Calculated properties

NaBeBO₃ (C2/m); r2SCAN+rVV10; formation energy from the elements -2.60 eV/atom
η2-CuAl; r2SCAN; formation energy from the elements -0.20 eV/atom [experimental value: formation enthalpy -9.5 kcal/mol (298 K)]
Pd₃Ag₅Cd₈ (P4/mmm); r2SCAN; formation energy from the elements -0.21 eV/atom
Ti₂O₃(OH)₂·2H₂O (C2/m); r2SCAN; formation energy from the elements -1.92 eV/atom
HfNb₄SnC₄ (R3m); PBEsol; formation energy from the elements -0.61 eV/atom
Zr₃Ge₂ (P4/mbm); r2SCAN; formation energy from the elements -0.90 eV/atom
K3NaBe2F8 (P-3m1); r2SCAN; formation energy from the elements -3.31 eV/atom
Na₆OSe₂ (I4/mmm); HSE06+D3; formation energy from the elements -1.25 eV/atom
KLaZn2O4 (P-3m1); r2SCAN; formation energy from the elements -2.11 eV/atom
BaMoCoAs2 (I-4m2); r2SCAN; formation energy from the elements -0.60 eV/atom
CdSb₂Po₂Br₄ (P3m1); HSE06+D3; formation energy from the elements -0.52 eV/atom
Pt₄Zn₃Ge₃Si₂ (P-43m); r2SCAN; formation energy from the elements -0.40 eV/atom
LiNiO₂ (C2/m); r2SCAN+U; formation energy from the elements -1.50 eV/atom [experimental value: LiNiO2 (R-3m): formation enthalpy -593.2 kJ/mol (powder, 298 K, high-temperature oxide melt drop solution calorimetry)]
CsLi₂TlBr₄ (P-4m2); r2SCAN; formation energy from the elements -1.60 eV/atom
RaAc2Te3S3 (Pmmn); r2SCAN+rVV10; formation energy from the elements -1.90 eV/atom
ThSb2 (P4/nmm); r2SCAN; formation energy from the elements -0.93 eV/atom
K2TeO3 (P21/c); r2SCAN+rVV10; formation energy from the elements -1.68 eV/atom
CsRbCu2O2 (Amm2); r2SCAN+rVV10; formation energy from the elements -1.06 eV/atom
AgTe3 (Im-3m); r2SCAN; formation energy from the elements -0.01 eV/atom
ZrNb₃ (P4/nmm); PBEsol; formation energy from the elements 0.04 eV/atom
CsSnF₃ (Pnma); r2SCAN; formation energy from the elements -2.70 eV/atom
TaGeB (Cmcm); r2SCAN; formation energy from the elements -0.35 eV/atom
LuTiO₃Cl (C2/m); r2SCAN; formation energy from the elements -3.37 eV/atom
Sc₃Be₂Si₂As (R-3m); r2SCAN+rVV10; formation energy from the elements -0.88 eV/atom